First-principles data

According to DFT (LDA), tetragonal MgN2 (I4/mmm, #139) has a density of states within about 0.2 eV of the Fermi level of 0.515 states/eV per atom and a mean Fermi velocity of 4.267 10⁵ m/s.
At the DFT (LDA) level, InGaPBi (Pmm2) shows a density of states within about 0.2 eV of the Fermi level of 0.079 states/eV per atom.
At the PBE+D3(BJ) level, a sheet of InSb3S6 (remark: doubtful) shows an electron affinity of 4.65 eV.
According to DFT (r2SCAN), tetragonal NaBiSe2 (P4/mmm, #123) has a volume of 25.8 Å³ per atom.
According to HSE06@PBE, Sr2ZrPbO6 (P4/mmm) has a calculated band gap of 3.06 eV.
At the DFT-PBEsol level, cubic caesium hexafluorosilicate (Fm-3m, #225) (P = 10 GPa) shows a lowest optical phonon at the zone centre (negative if imaginary) of 103.0 cm⁻¹.
At the MS2 level, monoclinic HfPtS4 (P2/m, #10) shows a mean electron mass of 0.45 electron masses.
According to PBE+D3(BJ), zinc-blende indium(III) phosphide (F-43m, #216) has a volume of 25.8 Å³ per atom. In the lab, it shows a volume of 25.03 Å³/atom (diffraction).
According to HSE06@PBE, tetragonal WMoO6 (P4mm, #99) (ε_biax = +1% in the (001) plane) has a calculated smallest direct gap of 1.793 eV.
According to DFT-PBE, an ultrathin sheet of cadmium(II) fluoride (+1.6% uniaxial strain along the shortest lattice vector) has an electron affinity of 4.92 eV.
At the DFT-PBEsol level, monoclinic Ni2GeSi (P21/m, #11) (ε_biax = +1% in the (001) plane) (remark: doubtful) shows an energy relative to the unstrained cell of 2.135 meV/atom.
At the MACE-MPA-0 (machine-learned potential) level, ScIn2AlN4 (P4mm) shows a volume of 11.7 Å³ per atom.
According to EAM (force field), Fe2CoPd (P4/mmm) has a shear modulus (Hill average) of 38.39 GPa, a Young's modulus (Hill average) of 106.5 GPa, an elastic constant C11 of 223.8 GPa, an elastic constant C12 of 127.2 GPa, an elastic constant C13 of 158.8 GPa and an elastic constant C33 of 152.0 GPa.
According to non-SCC DFTB (tight binding), orthorhombic silicon dioxide (Pna21, #33) (ε_[001] = -2.25%, uniaxial) has a volume of 13.6 Å³ per atom. In the lab, unstrained SiO2 (P3221) shows a volume of 12.57 Å³/atom (diffraction).
According to DFT (r2SCAN), Na3Sb (Pmm2) (+2.4% uniaxial strain along [010]) has an energy relative to the unstrained cell of 2.677 meV/atom and a uniaxial stress, positive in tension of 1.055 GPa.
At the hybrid DFT (HSE06) level, tetragonal Ba3Sn2TiO9 (P4/mmm, #123) shows a calculated band gap of 2.96 eV.
At the MACE-MPA-0 (machine-learned potential) level, trigonal Zr3Ta3Al2C4 (P3m1, #156) (remark: without LO-TO splitting) shows a top optical phonon of 631 cm⁻¹.
According to DFT (LDA), MnPS3 (C2/m) (+0.8% biaxial strain in the (001) plane) has a net moment of 0.00 μB per atom.
At the PET-OMat-S (machine-learned potential) level, Ag5CuSn2 (Pm) (+2% uniaxial strain along [010], other dimensions held) shows an energy relative to the unstrained cell of 2.244 meV/atom and a uniaxial stress, positive in tension of 1.872 GPa.
According to PET-OMat-S (machine-learned potential), monoclinic PtPd2NiSi4 (Pm, #6) has a bulk modulus of 155 GPa.
At the DFT-PBEsol level, an ultrathin sheet of Mn2SbPSe6 (remark: not the ground state) shows a calculated band gap of 0.00 eV.
According to DFT (r2SCAN), an ultrathin sheet of SnSSe has an electron affinity of 5.20 eV.
At the GFN1-xTB (tight binding) level, tetragonal SnSi5 (I-4m2, #119) (remark: without LO-TO splitting) shows a top optical phonon of 455 cm⁻¹.
According to DFT-PBEsol, orthorhombic tritantalum pentanitride (Imm2, #44) (ε_biax = +3% in the (001) plane) has a hole mass (harmonic mean over directions) of 1.160 m_e, an energy relative to the unstrained cell of 32.35 meV/atom and a mean in-plane stress, positive in tension of 14.33 GPa.